DFT-r2SCAN run on RhFe₃ (No. 225) finished: site magnetic moment (max.) = 3.12 μB, magnetic polarization J = 2.22 T, magnitude of the spin polarisation P at the Fermi energy = 36 %, energy of the lowest non-ferromagnetic order relative to the ferromagnetic state = 173 meV per magnetic atom; vs experimental value: Fe0.75Rh0.25 (alloy): saturation moment per atom = 2.39 μB (0 K)
DFT-r2SCAN run on MgBiBa₂O₆ (No. 225) finished: site magnetic moment (max.) = 0.17 μB, magnetic polarization J = 0.08 T, magnitude of the spin polarisation P at the Fermi energy = 100 %, energy of the lowest non-ferromagnetic order relative to the ferromagnetic state = 8 meV per magnetic atom
DFT-r2SCAN run on OsGdH₆ (No. 160) finished: site magnetic moment (max.) = 6.93 μB, magnetic polarization J = 0.00 T, energy of the lowest non-ferromagnetic order relative to the ferromagnetic state = -40 meV per magnetic atom
DFT-r2SCAN run on AlPtNb₆ (No. 200) (remark: the magnetic order is undecided) finished: site magnetic moment (max.) = 0.07 μB, magnetic polarization J = 0.07 T, magnitude of the spin polarisation P at the Fermi energy = 20 %, energy of the lowest non-ferromagnetic order relative to the ferromagnetic state = 1 meV per magnetic atom
DFT-r2SCAN run on Fe₂BaAs₂ (No. 139) finished: site magnetic moment (max.) = 2.91 μB, magnetic polarization J = 0.00 T, magnitude of the spin polarisation P at the Fermi energy = 0.0 %, energy of the lowest non-ferromagnetic order relative to the ferromagnetic state = -279 meV per magnetic atom; vs experimental value: ordered moment = 0.87 μB (for Fe)
DFT-r2SCAN run on ZrN (No. 221) finished: site magnetic moment (max.) = 0.14 μB, magnetic polarization J = 0.13 T, magnitude of the spin polarisation P at the Fermi energy = 19 %, energy of the lowest non-ferromagnetic order relative to the ferromagnetic state = 5 meV per magnetic atom
DFT-r2SCAN run on Ti4NbTc (C2/m) (remark: the magnetic order is undecided) finished: site magnetic moment (max.) = 0.20 μB, magnetic polarization J = 0.09 T, magnitude of the spin polarisation P at the Fermi energy = 2 %, energy of the lowest non-ferromagnetic order relative to the ferromagnetic state = 0.7 meV per magnetic atom
DFT-r2SCAN run on MnLiAs (No. 129) finished: site magnetic moment (max.) = 3.80 μB, magnetic polarization J = 0.00 T, energy of the lowest non-ferromagnetic order relative to the ferromagnetic state = -492.8 meV per magnetic atom; vs experimental value: ordered moment = 3.72 μB (for Mn, at 1.6 K, by neutron diffraction, on a powder)
rev-vdW-DF2 run on Zr₂Te₃I (No. 156) (remark: the magnetic order is undecided) finished: site magnetic moment (max.) = 0.25 μB, magnetic polarization J = 0.03 T, magnitude of the spin polarisation P at the Fermi energy = 19 %, energy of the lowest non-ferromagnetic order relative to the ferromagnetic state = 0.0 meV per magnetic atom
DFT-r2SCAN run on TiZr₃ScSi₃ (No. 162) (remark: the magnetic order is undecided) finished: site magnetic moment (max.) = 0.72 μB, magnetic polarization J = 0.00 T, magnitude of the spin polarisation P at the Fermi energy = 0.0 %, energy of the lowest non-ferromagnetic order relative to the ferromagnetic state = -3 meV per magnetic atom
DFT-r2SCAN run on Ga₂Mn₂S₅ (No. 164) finished: site magnetic moment (max.) = 4.27 μB, magnetic polarization J = 0.00 T, energy of the lowest non-ferromagnetic order relative to the ferromagnetic state = -57 meV per magnetic atom
DFT-r2SCAN run on cubic Laves phase Ru₂La (remark: the magnetic order is undecided) finished: site magnetic moment (max.) = 0.21 μB, magnetic polarization J = 0.07 T, magnitude of the spin polarisation P at the Fermi energy = 48 %, energy of the lowest non-ferromagnetic order relative to the ferromagnetic state = 3 meV per magnetic atom
DFT-r2SCAN run on Co₄Sr₃Ge₄ (No. 217) finished: site magnetic moment (max.) = 1.34 μB, magnetic polarization J = 0.00 T, magnitude of the spin polarisation P at the Fermi energy = 0.0 %, energy of the lowest non-ferromagnetic order relative to the ferromagnetic state = -53.5 meV per magnetic atom
DFT-r2SCAN run on RuSr₂H₅ (No. 107) finished: site magnetic moment (max.) = 0.14 μB, magnetic polarization J = 0.10 T, magnitude of the spin polarisation P at the Fermi energy = 36 %
DFT-r2SCAN run on PdIrLu₂ (No. 123) (remark: the magnetic order is undecided) finished: site magnetic moment (max.) = 0.20 μB, magnetic polarization J = 0.00 T, magnitude of the spin polarisation P at the Fermi energy = 0.0 %, energy of the lowest non-ferromagnetic order relative to the ferromagnetic state = -0.7 meV per magnetic atom
DFT-r2SCAN run on La6TlPb (Fm-3m) finished: site magnetic moment (max.) = 0.21 μB, magnetic polarization J = 0.08 T, magnitude of the spin polarisation P at the Fermi energy = 1 %, energy of the lowest non-ferromagnetic order relative to the ferromagnetic state = 6 meV per magnetic atom